First-principles data

indium mononitride (InN) by PET-OMat-S (machine-learned potential) → bulk modulus 119 GPa [measured: bulk modulus = 140 GPa (wurtzite, X-ray)]
Bi6 Se5 Te1 [P3m1] by PET-OMAD-S+D3(BJ) (machine-learned potential) → bulk modulus 47 GPa
Cs3Cl2Br [Immm] by vdW-DF-cx → bulk modulus 14 GPa
O6 Pb2 Sn1 Ti1 [P4mm] by PBEsol → bulk modulus 121 GPa
omega-phase zirconium by LDA → bulk modulus 108 GPa [measured: bulk modulus = 104 GPa (ultrasonic interferometry at 6.9-10.9 GPa)]
ordered WSe0.5Te1.5 [P-6m2], P3m1 order with 15% unlike pairs by PET-OMat-S+D3(BJ) (machine-learned potential) → bulk modulus 50 GPa
Al1 Cu2 O4 Sc1 [P2/m] by MACE-MPA-0 (machine-learned potential) → bulk modulus 148 GPa
Ag3 Al4 Ti7 [P4mm] by EAM (force field) → bulk modulus 83 GPa
barium aluminum tantalate (Ba2AlTaO6) [P4/mmm] by SevenNet-l3i5+D3(BJ) (machine-learned potential) → bulk modulus 157 GPa
ordered In0.2Ga0.4Al0.4Sb [Cm] by PET-OMAD-S (machine-learned potential) → bulk modulus 48 GPa
ordered Cd0.5Zn0.5S [P-4m2] by PBEsol → bulk modulus 70 GPa
Al5 B1 P6 [Cm] by PBEsol → bulk modulus 95 GPa